Simulation summary

r2SCAN gives K2NiF4-type dicalcium silicate a bulk modulus of 172 GPa. Experiment gives Ca2SiO4 (P21/c) a bulk modulus of 103 GPa (powder).

r2SCAN gives ZnSc2Ga2O7 (space group P6_3mc, #186) a bulk modulus of 193 GPa.

r2SCAN predicts that CaBeGe (space group P4/nmm, #129) has a bulk modulus of 61 GPa.

r2SCAN predicts that WB2P4 (space group P6_3mc, #186) has a bulk modulus of 163 GPa.

r2SCAN predicts that ScBeAlC2 (space group P2/m, #10) has a bulk modulus of 183 GPa.

r2SCAN predicts that Li2SrO2 (space group P-3m1, #164) has a bulk modulus of 85 GPa.

r2SCAN gives Nb3Ru2CuSn3 (space group Imm2, #44) a bulk modulus of 155 GPa.

r2SCAN gives beryllium aluminate (space group P-3m1, #164) a bulk modulus of 226 GPa. Experimentally, BeAl2O4 (chrysoberyl) has a bulk modulus of 242 GPa (single crystal, isothermal, K' assumed 4, diamond anvil cell XRD).

r2SCAN predicts that AcSi2P2N7 (space group Pmn21) has a bulk modulus of 99 GPa.

r²SCAN+rVV10 predicts that CsLaSe2 (space group R-3m, #166) has a bulk modulus of 36 GPa.

r²SCAN+rVV10 gives aluminum tantalate (space group I4_1md, #109) a bulk modulus of 243 GPa.

r2SCAN gives Ba2RhTaO6 (space group P4/mmm, #123) a bulk modulus of 176 GPa.